First-principles data

We ran r2SCAN meta-GGA on TlGa8Al3O17 (space group R3m) (no spin) and found that its mean atomic volume is 11.6 Å³/atom.
We ran perturbation theory (r2SCAN) on Ag2MgGeTe4 (space group Pmn21) (temperature: 900, bands: hse06, carriers: holes, doping: 19) and found that its optical dielectric constant (AMSET input) is 8.9.
We ran phonons at Γ and the response to a field (r2SCAN+rVV10) on chalcopyrite AgInTe₂ (temperature: 600, bands: hse06, carriers: electrons, doping: 19) and found that its ε_static as supplied to AMSET is 12.1 and its effective polar phonon frequency in energy units is 20 meV.
When Na2Li2BaBi2 (space group R-3m) is calculated with G0W0 with spin-orbit coupling, the theoretical E_gap is 0.78 eV.
We ran HSE06 hybrid DFT on ScP₃O₉ (space group No. 9) and found that its theoretical E_gap is 7.34 eV.
When Y2GaSi (space group Amm2) is calculated with r2SCAN meta-GGA, the magnetic moment per atom is 0.00 Bohr magnetons per atom.
We ran HSE06+D3 on MoTe₂ (space group No. 194) and found that its theoretical lowest direct bandgap is 1.64 eV, its ρ_calc is 8.25 g/cc and its formation energy with respect to competing phases is 29 meV/atom. As measured, it has a smallest direct gap of 1.06 eV (roughly, as the A exciton's energy, at an unstated temperature, by spectroscopic ellipsometry, on exfoliated multilayer flakes) and a density of 7.78 g/cm³ (hexagonal, powder, theoretical density from lattice constants).
When Pa₂Ir₂Sn (space group No. 127) is calculated with r2SCAN meta-GGA, the bulk modulus B_0 is 170 GPa.
We ran revTPSS on LaRu₃B₂ (space group No. 191) and found that its magnetic moment per atom is 0.00 Bohr magnetons per atom.
We ran HSE06 hybrid DFT on LiGaGeO₄ (space group No. 91) and found that its theoretical E_gap is 4.76 eV.
We ran Boltzmann equation in the hybrid HSE06 on CsZnIn₂P₃ (space group No. 40) (temperature: 300) and found that its direction-averaged lattice thermal conductivity κ_lat at 300 K from the HSE06 phonon BTE is 2.22 W/(m·K), its lattice thermal conductivity along the least conductive direction at 300 K (BTE, HSE06) is 2.02 W/(m·K), its κ_L,max/κ_L,min at 300 K (HSE06, BTE) is 1.27, its mean relative phonon linewidth at 300 K (HSE06) is 1.7 % and its off-diagonal share of the lattice thermal conductivity at 300 K in an HSE06 BTE calculation is 7.31 %.
We ran r2SCAN meta-GGA on GeRe₂O₆ (space group No. 60) and found that its bulk modulus B_0 is 263 GPa.
When Sc₄Se₃S (space group No. 164) is calculated with r2SCAN meta-GGA, the shear modulus is 55 GPa and the E-modulus is 138 GPa.
We ran HSE06 hybrid DFT on CoF₂ (space group No. 205) (temperature: 300) and found that its four-phonon scattering fraction for heat-carrying phonons at 300 K (BTE, HSE06) is 6.4 % and its thermal-conductivity-weighted median phonon mean free path at 300 K from HSE06 BTE calculations is 12.5 nm.
When Cu₃Ge₅P₆ (space group No. 217) is calculated with r2SCAN meta-GGA, the shear modulus is 51 GPa and the E-modulus is 125 GPa.
We ran r2SCAN meta-GGA on Ca₂Lu₃N₄ (space group No. 166) and found that its magnetic moment per atom is 0.00 Bohr magnetons per atom.
When Be₂In₂Al₂SeS₇ (space group No. 1) is calculated with r2SCAN+rVV10, the magnetic moment per atom is 0.00 Bohr magnetons per atom.
We ran r2SCAN meta-GGA on LiSrCuSiS₄ (space group No. 7) (remark: without LO-TO splitting) and found that its highest optical phonon frequency at Γ is 540 cm-1.
When the (24-61) surface of V3W (space group R-3m) is calculated with DFT (PBEsol), the γ_surf is 3.22 J m⁻².
We ran r2SCAN+rVV10, for the best-conducting or the mean polarisation on RbO₂ (space group No. 139) and found that its photon energy at which the interband ε_2 reaches 1 for the best-conducting or the mean polarization is 4.87 eV and its energy of the lowest-lying plasmon mode for the most conducting or the mean polarization is 0.66 eV.
We ran r2SCAN+rVV10 on the (112) surface of InTaN2 (space group I-42d) and found that its γ_surf is 0.90 J m⁻².
We ran r2SCAN+rVV10 on Si₃C₂S₂ (001) (space group No. 115) and found that its E_vac − E_VBM is 5.22 eV.
When Zn8Se7S (space group F-43m) is calculated with a calculation of effective masses (r2SCAN on HSE06's structure, without spin-orbit coupling), the electron density-of-states effective mass is 0.14 m0, the hole DOS mass is 2.03 m0, the mean hole effective mass m_h* is 0.68 m0, the smallest vertical gap to the next band up among states near the conduction band edge is 1.09 eV, the m*_e along the lightest axis is 0.14 m0 and the m*_e along the heaviest axis is 0.14 m0.
We ran Eliashberg theory (on r2SCAN's linear response, with PBEsol's spin-orbit correction) on TaNbTe6 (space group Amm2) (spin-orbit: if heavy) and found that its r2SCAN superconducting transition temperature from isotropic Eliashberg theory including any spin-orbit correction is 0.8 K, its anisotropic Eliashberg T_c (r2SCAN, with any spin-orbit correction) is 0.9 K, its EPC constant λ (r2SCAN, SOC-corrected where applicable) is 0.50, its α²F-weighted log-average phonon energy from r2SCAN, including any correction for SOC is 11.0 meV, its Sommerfeld coefficient γ (r2SCAN, SOC-corrected where applicable) is 12.70 mJ/(mol K²) and its clean-limit London penetration depth (r2SCAN, with any spin-orbit correction) is 86 nm.
When chalcocyanite (CuSO₄) (temperature: 300) is calculated with r2SCAN+U, the four-phonon scattering fraction for heat-carrying modes at 300 K from the Boltzmann transport equation with r2SCAN+U is 22.1 % and the r2SCAN+U BTE phonon MFP at 50% thermal conductivity accumulation at 300 K is 9.2 nm.
When Si₂As₁₁ (space group No. 10) is calculated with DD-r2SCANH with spin-orbit coupling, the excess of the smallest direct bandgap over the fundamental bandgap at the DD-r2SCANH level is 0.00 eV.
We ran r2SCAN+U on TiVO3 (space group R32) and found that its shear modulus is 86 GPa and its E-modulus is 226 GPa.
We ran r2SCAN meta-GGA on Cs₄AgBr₂Cl (space group No. 123) and found that its formation enthalpy is -1.51 eV per atom.
We ran r2SCAN meta-GGA on Y₈Ir₁₃Cu₃ (space group No. 166) and found that its ρ_calc is 13.44 g/cc, its formation energy with respect to competing phases is 33 meV/atom, its atomization energy per atom is 6.47 eV per atom and its density of states at the Fermi energy is 0.66 per eV per atom.
We ran r2SCAN meta-GGA on Ni₂Pt (101) (space group No. 71) and found that its electron work function is 5.02 eV.
We ran r2SCAN+U on Ba₂CuMoO₆ (space group No. 36) and found that its ρ_calc is 6.30 g/cc and its formation energy with respect to competing phases is 34 meV/atom.
When La₆Cu₇ScO₁₄ (space group No. 148) is calculated with r2SCAN, at 300 K with vibrations, the equilibrium volume at 300 K (r2SCAN + phonons) is 17.32 Å³/atom.